compound & space group & method & calculated bandgap [eV] & experimental value \\
\hline
zinc-blende AlP & F-43m & GW (G0W0@PBE) & 2.25 & band gap = 2.45 eV (300 K, indirect absorption edge) \\